Within DFT-HSE06, InNiO6Sc2 (space group R3) is found to have a calculated band gap of 0.00 eV.
Heusler MnCo2Si (space group Fm-3m) (-2% biaxial strain in the (111) plane) was studied in DFT-HSE06, where its calculated band gap equals 0.00 eV. As measured, unstrained MnCo2Si (full-Heusler, Fm-3m) has a band gap of 0 eV (metallic, no gap).
C2Fe2Y (space group I4/mmm) was studied in HISS, where its calculated band gap equals 0.00 eV.
Within DFT-PBEsol, Ca4CdPb2 (space group R-3m) is found to have a calculated band gap of 0.00 eV.
Within DFT-HSE06, NaCd2GaO4 (space group I-42m) is found to have a calculated band gap of 2.48 eV.
Within DFT-HSE06, monoclinic O4WZn is found to have a calculated band gap of 4.46 eV.
Within SCAN, AsKSn (space group P63mc) (-1% biaxial strain in the (10-10) plane) is found to have a calculated band gap of 0.56 eV. As measured, unstrained AsKSn (P63mc) has an optical gap of 0.65 eV (from a Tauc plot for an indirect gap, at an unstated temperature, by diffuse reflectance).
Within MS-PBEl, Ga3PtRu2 (space group P4/mmm) is found to have a calculated band gap of 0.00 eV.
Within DFT-HSE06, CuLa3Se7Sn (space group P63) (-1% biaxial strain in the (0001) plane) is found to have a calculated band gap of 2.19 eV.
Within DFT-HSE06, AuGeLiZn2 (space group I4mm) is found to have a calculated band gap of 0.00 eV.
La2LuSn2 (space group Immm) was studied in DFT-HSE06, where its calculated band gap equals 0.00 eV.
Within DFT-PBEsol, NaCaPbNbO6 (space group F-43m) (on the lattice of NaSrPbNbO6) is found to have a calculated band gap of 1.76 eV.
Within DFT-HSE06, FeO6Sc2V (space group R3) (-1.6% biaxial strain in the (0001) plane) (remark: doubtful) is found to have a calculated band gap of 2.07 eV.
CuMnZr2 (space group Immm) was studied in r2SCAN-L, where its calculated band gap equals 0.00 eV.
Within LAK, PTa (space group I41md) (+0.8% uniaxial strain along [110]) is found to have a calculated band gap of 0.00 eV. When unstrained PTa (I41md) is measured, the band gap is 0 eV (metallic, no gap).
Within r2SCAN+D3(BJ), 1T-S2V (at 3 GPa) is found to have a calculated band gap of 0.00 eV.